* ordered Ge0.75Si0.25O2 [P2, no. 3], -2.25% biaxial strain in the (100) plane, other dimensions held: rigid-ion Morse (force field) elastic strain energy 20.54 meV/atom, avg. in-plane stress (+ = tension) -16.94 GPa
* chalcopyrite silver gallium selenide [I-42d, no. 122]: PBE0 calculated minimum direct band gap 1.706 eV [experiment: band gap 1.79 eV]